[r²SCAN] Sn4IrRh3La2 (P-4m2): C11 = 169 GPa, C12 = 85.9 GPa, C13 = 109 GPa, C33 = 167 GPa, C44 = 35.3 GPa, C66 = 35.8 GPa
[r²SCAN+U] AgFeO2 (C2/c): Weiss temperature = -66 K; vs experimental value: AgFeO2 (P63/mmc): Curie-Weiss temperature = -122 K (from the magnetic susceptibility, on a powder)
[r²SCAN] Nb6CrGa (Pm-3): EFG tensor eigenvalue Vzz for Nb = 12.9 ×10²¹ V/m², Nb-site field-gradient asymmetry parameter = 0.63, unsigned quadrupole coupling constant (QCC) of Nb = 99.5 MHz, position of the highest-frequency peak in the niobium NQR spectrum = 16.0 MHz, EFG tensor eigenvalue Vzz for Cr = 0.00 ×10²¹ V/m², EFG tensor eigenvalue Vzz for Ga = 0.00 ×10²¹ V/m²
[r²SCAN] TaZrInO6 (P-31c): B0 = 176 GPa